First-principles data

HfSnO₄ (hafnium tin oxide) (No. 31), temperature: 300, grain: 20, mass of: Sn, mass: 178.5 / Boltzmann equation in r2SCAN, with Sn's mass set to 178.5 / mean lattice thermal conductivity at 300 K by the Boltzmann equation in r2SCAN, with one element's mass changed 26.52 W/(m K) / lattice thermal conductivity in its best direction at 300 K by the Boltzmann equation in r2SCAN, with one element's mass changed 36.61 W/(m K) / lattice thermal conductivity in its worst direction at 300 K by the Boltzmann equation in r2SCAN, with one element's mass changed 20.84 W/(m K) / ratio of the best direction's lattice thermal conductivity to the worst's at 300 K by the Boltzmann equation in r2SCAN, with one element's mass changed 1.76 / mean lattice thermal conductivity with one isotope of each element at 300 K by the Boltzmann equation in r2SCAN, with one element's mass changed 27.27 W/(m K) / mean width of the phonons, as a share of their frequency, at 300 K by the Boltzmann equation in r2SCAN, with one element's mass changed 1.08 %
AlN (Pnnm) / HSE06 / calculated least direct gap 5.43 eV; vs lab value: AlN (F-43m): smallest direct gap 5.93 eV (film, spectroscopic ellipsometry)
NaTlO₂ (sodium thallium oxide) (No. 122) / r2SCAN+rVV10 / volume 15 Å³/atom
Ti4NbCN4 (P63mc) / r2SCAN / net magnetic moment 0.0 μB/atom
CsLuMg₆S₈ (cesium lutetium magnesium sulfide) (No. 166) / HSE06 / calculated least direct gap 3.60 eV / density 3.05 g/cm³ / energy above competing phases 27 meV/atom
Na₆MgCl₈ (sodium magnesium chloride) (No. 225) / r2SCAN / formation energy -2.1 eV/atom
PPbSSb (No. 160) / r2SCAN / density 6.26 g/cm³ / energy above competing phases 123 meV/atom / cohesive energy 3.14 eV/atom / states at Fermi level 0.02 per eV per atom
BaGa₂SnO₆ (barium gallium tin oxide) (No. 12), (101̄)-oriented surface / r2SCAN / surface energy 0.9 J/m2
Cu₄Zn₃Sn intermetallic (No. 229), (110)-oriented surface / r2SCAN / surface energy 0.8 J/m2
V₂Mn₅Co₂Al₃ intermetallic (No. 119), (100)-oriented surface / r2SCAN / surface energy 2.0 J/m2
C₃Ca₇F₈N₆ (No. 166) / r2SCANh / net magnetic moment 0.0 μB/atom
HfTi2N2 (Immm) / Eliashberg theory (on r2SCAN's linear response, with PBEsol's spin-orbit correction) / Sommerfeld coefficient γ in r2SCAN, with any correction for spin-orbit coupling 6.38 mJ/(mol K²) / superconducting temperature by anisotropic Eliashberg theory in r2SCAN, with any correction for spin-orbit coupling 0.3 K / electron-phonon coupling λ 0.37 / superconducting temperature by isotropic Eliashberg theory 0.3 K / London penetration depth without defects in r2SCAN, with any correction for spin-orbit coupling 57 nm / coherence length without defects in r2SCAN, with any correction for spin-orbit coupling 1627 nm
(010) CuPS surface (No. 62) / r2SCAN / work function 5.3 eV
CoGa₄N₅ (cobalt gallium nitride) (No. 156) / r2SCAN / formation energy -0.4 eV/atom
Sc₂Ti₂ReIn intermetallic (No. 123), (111)-oriented surface / PBEsol / work function 3.9 eV
delafossite CuScO2 (R-3m) / r2SCAN / share of the positive part of the expansion at 300 K that modes with a negative Grüneisen parameter cancel, by r2SCAN 37 % / mean linear thermal expansion at 300 K in the full quasi-harmonic approximation by r2SCAN 3.7 10⁻⁶/K